At the PBEsol level, β-NaFeO2-type GaLiS₂(100) (film thickness 6.5 Å) shows a theoretical bandgap energy of 2.47 eV. In the lab, bulk GaLiS2 (orthorhombic Pna21) shows a band gap of 4.15 eV (single crystal, optical absorption).
According to optB88-vdW, ordered W₀.₅Mo₀.₅SSe in Pm, #6 has a theoretical bandgap energy of 0.85 eV. In the lab, W0.5Mo0.5SSe (alloy, P63/mmc) shows an optical gap of 1.74 eV (nanostructure, UV-Vis absorbance).
At the PBEsol level, TaNbN2 in Imm2 shows a theoretical bandgap energy of 0.00 eV.
According to PBEsol, a sheet of Ga2SeS in P3m1 (1 layer) has a theoretical bandgap energy of 2.20 eV.